DFT results

PBE predicts that ordered AlP$_{0.5}$As$_{0.5}$ (space group R3m) (-1.2% biaxial strain in the (0001) plane) has a lowest optical phonon at the zone centre (negative if imaginary) of 88.66 cm⁻¹ and a mean electronic relative permittivity of 8.741.
SevenNet-l3i5 (machine-learned potential) gives Pt$_4$CuAl$_{10}$ (space group I4/mmm) a lowest optical phonon at the zone centre (negative if imaginary) of 33.35 cm⁻¹.
LDA gives In$_2$AlAsSb$_2$ (space group Imm2) a lowest optical phonon at the zone centre (negative if imaginary) of 38.12 cm⁻¹.
PET-OMat-S (machine-learned potential) predicts that BaZrGa$_6$ (space group P4/mmm) has a lowest optical phonon at the zone centre (negative if imaginary) of -67.21 cm⁻¹.
SevenNet-l3i5 (machine-learned potential) gives VTaNbC$_3$ (space group I4mm) a lowest optical phonon at the zone centre (negative if imaginary) of 108.4 cm⁻¹.
PET-OMat-S (machine-learned potential) predicts that CuPt-ordered In$_{0.5}$Ga$_{0.5}$P (space group R3m) (+0.5% uniaxial strain along [0001]) has a lowest optical phonon at the zone centre (negative if imaginary) of 57.98 cm⁻¹.
PET-OMat-S (machine-learned potential) predicts that Fe$_3$Co$_2$Pt (space group P4/mmm) has a lowest optical phonon at the zone centre (negative if imaginary) of 79.45 cm⁻¹.
PET-MAD-S 1.6 (machine-learned potential) predicts that Ga$_3$AlN$_3$P (space group Cm) has a lowest optical phonon at the zone centre (negative if imaginary) of 125.5 cm⁻¹.
PBEsol predicts that tetragonal WSi2 (space group I4/mmm) (-0.5% biaxial strain in the (001) plane) has a lowest optical phonon at the zone centre (negative if imaginary) of 268.1 cm⁻¹.
PBEsol gives NaTa$_3$O$_8$ (space group Pmmn) a lowest optical phonon at the zone centre (negative if imaginary) of 51.68 cm⁻¹ and a mean electronic relative permittivity of 3.901.
SevenNet-l3i5 (machine-learned potential) predicts that RuCoAl$_2$ (space group P4/mmm) (-2.4% biaxial strain in the (001) plane, other dimensions held) has a lowest optical phonon at the zone centre (negative if imaginary) of 149.6 cm⁻¹.
r2SCAN gives YGa$_4$AlN$_6$ (space group Cm) a lowest optical phonon at the zone centre (negative if imaginary) of 142.9 cm⁻¹, a mean electronic relative permittivity of 5.458 and a long-wavelength refractive index (mean over directions) of 2.336.
PET-OMAD-S (machine-learned potential) predicts that In$_4$GaBP$_6$ (space group Cm) has a lowest optical phonon at the zone centre (negative if imaginary) of 48.52 cm⁻¹.
PET-OMat-S (machine-learned potential) predicts that SnF$_2$ (space group P4$_1$2$_1$2) has a lowest optical phonon at the zone centre (negative if imaginary) of 29.28 cm⁻¹.
PBEsol predicts that berlinite (AlPO4) (space group P3121) (on the lattice of GaPO4) has a lowest optical phonon at the zone centre (negative if imaginary) of 46.23 cm⁻¹, a mean electronic relative permittivity of 2.435, a long-wavelength refractive index (mean over directions) of 1.560 and a birefringence (extraordinary less ordinary index) of 0.014. Experiment gives unstrained AlPO4 (P3221) an electronic permittivity of 2.35 (along c, optical value quoted from Weber's handbook). Experiment gives unstrained AlPO4 (berlinite, hexagonal, P3121) a refractive index of 1.529 (at 589 nm).
PET-MAD-S 1.6 (machine-learned potential) gives HfSiC$_2$ (space group Pm) a lowest optical phonon at the zone centre (negative if imaginary) of 53.05 cm⁻¹.